Simulation summary

## PbZnSSe (space group P6₃mc, #186)
rev-vdW-DF2 results
harmonic mean of the directional hole effective masses: 0.511 m₀

## ordered Ga₀.₇₅Al₀.₂₅As (space group R3m, #160), +3% uniaxial strain parallel to [11̄00]
DFT-PBEsol results
harmonic mean of the directional hole effective masses: 0.072 m₀
ΔE vs. the undeformed cell: 6.760 meV atom⁻¹
uniaxial stress (tension positive): 3.244 GPa

## diindium trioxide (space group Pbcn, #60), -3.6% [001] uniaxial strain, lateral dimensions fixed
DFT-PBEsol results
harmonic mean of the directional hole effective masses: 2.097 m₀
ΔE vs. the undeformed cell: 15.17 meV atom⁻¹
uniaxial stress (tension positive): -10.68 GPa

## Y₂ZnP₂Br₂ (space group R3m, #160), at the lattice parameters of Y₂CdP₂Br₂
DFT-PBE results
remark: doubtful: the gap is so narrow that the bands may be inverted
harmonic mean of the directional hole effective masses: 8.182 m₀

## Si2CO6 (space group C222)
DFT-PBE results
remark: doubtful
harmonic mean of the directional hole effective masses: 2.511 m₀

## TiGeSiO₆ (space group P2, #3), -2% (001) biaxial strain
DFT-r2SCAN results
remark: doubtful
harmonic mean of the directional hole effective masses: 2.794 m₀

## zircon-type hafnium(IV) silicate
DFT-r2SCAN results
harmonic mean of the directional hole effective masses: 2.361 m₀

## inverse spinel magnesium gallium oxide (space group Imma, #74)
DFT-PBE results
remark: doubtful: the differences between the cells may be largely numerical noise or rounding
harmonic mean of the directional hole effective masses: 0.856 m₀

## ordered SrZr₀.₅Hf₀.₅O₃ (space group Amm2, #38)
vdW-DF results
remark: doubtful
harmonic mean of the directional hole effective masses: 1.418 m₀

## rhombohedral moly disulfide
GLLB-SC results
harmonic mean of the directional hole effective masses: 0.709 m₀
expt.: MoS2 (2H, P63/mmc): hole mass 0.8 m_e (in the basal plane, 20 K, ARPES)

## AlHf₂NbO₈ (space group I4̄, #82)
TPSS results
harmonic mean of the directional hole effective masses: 2.116 m₀

## La₃LiAu₂O₆ (space group C2/m, #12)
DFT-PBEsol results
remark: doubtful
harmonic mean of the directional hole effective masses: 1.681 m₀

## LaBiAl₂O₆ (space group P4₂/mcm, #132), -3% biaxial (001) strain at constant perpendicular cell length
DFT-PBEsol results
harmonic mean of the directional hole effective masses: 0.588 m₀
ΔE vs. the undeformed cell: 31.38 meV atom⁻¹
average of the two in-plane principal stresses (tension taken as positive): -16.40 GPa

## Sr₅OSe₄ (space group I4/mmm, #139)
DFT-PBEsol results
harmonic mean of the directional hole effective masses: 0.448 m₀

## Ga5Al3N8 (space group Cm)
RPBE results
harmonic mean of the directional hole effective masses: 0.539 m₀

## ordered SrHf₀.₅Ti₀.₅O₃ (space group I4/m, #87), +1.2% (001) biaxial strain
DFT-PBE results
remark: doubtful
harmonic mean of the directional hole effective masses: 1.839 m₀

## scandium sesquioxide (space group R3m, #160), -1.2% uniaxial strain parallel to [112̄0]
DFT-PBE results
harmonic mean of the directional hole effective masses: 0.946 m₀
ΔE vs. the undeformed cell: 0.814 meV atom⁻¹
uniaxial stress (tension positive): -1.642 GPa

## normal spinel Mg2TiO4 (space group Fd-3m)
DFT-PBEsol results
remark: doubtful
harmonic mean of the directional hole effective masses: 1.729 m₀

## HgZn4Se4Te (space group Imm2), -1.2% biaxial strain in the (001) plane
DFT-r2SCAN results
harmonic mean of the directional hole effective masses: 0.212 m₀

## ordered NaBr₀.₇₅Cl₀.₂₅ (space group Pm3̄m, #221)
DFT-PBEsol results
harmonic mean of the directional hole effective masses: 1.014 m₀

## ordered Sn₀.₅Si₀.₅O₂ (space group F4̄3m, #216)
DFT-PBEsol results
remark: doubtful
harmonic mean of the directional hole effective masses: 2.507 m₀

## cubic perovskite caesium lead chloride
PW91 results
harmonic mean of the directional hole effective masses: 0.224 m₀

## disilicon dinitride oxide (space group Cmc2₁, #36)
DFT-PBE results
harmonic mean of the directional hole effective masses: 2.328 m₀

## Ca2SnTiO6 (space group Pmm2)
PBE+U results
remark: doubtful
harmonic mean of the directional hole effective masses: 1.633 m₀

## ordered BeI₁.₂₅Br₀.₇₅ (space group P1, #1), under an applied pressure of 0.5 GPa
r²SCAN+rVV10 results
harmonic mean of the directional hole effective masses: 2.394 m₀

## TiO2 (space group P6222), +2% biaxial strain in the (10-10) plane
optB88-vdW results
remark: doubtful
harmonic mean of the directional hole effective masses: 1.703 m₀
expt.: unstrained TiO2 (anatase, I41/amd): hole mass 0.8 m_e

## tantalum dioxide chloride (space group P4/mmm, #123)
DFT-PBE results
remark: doubtful
harmonic mean of the directional hole effective masses: 1.866 m₀

## CdZn2In2O6 (space group R3m), +0.8% biaxial strain in the (11-20) plane
DFT-PBE results
harmonic mean of the directional hole effective masses: 0.943 m₀

## ordered Mg₀.₃₇₅Zn₀.₆₂₅O (space group Pm, #6), +2% uniaxial strain parallel to [001]
PW91 results
harmonic mean of the directional hole effective masses: 0.746 m₀

## cubic zinc thioindate (space group Fd3̄m, #227)
DFT-PBEsol results
harmonic mean of the directional hole effective masses: 0.910 m₀

## Pb3ZrTi2O9 (space group Cmmm)
DFT-r2SCAN results
remark: doubtful
harmonic mean of the directional hole effective masses: 0.514 m₀

## Pb3Zr2TiO9 (space group Pm)
DFT-r2SCAN results
harmonic mean of the directional hole effective masses: 0.596 m₀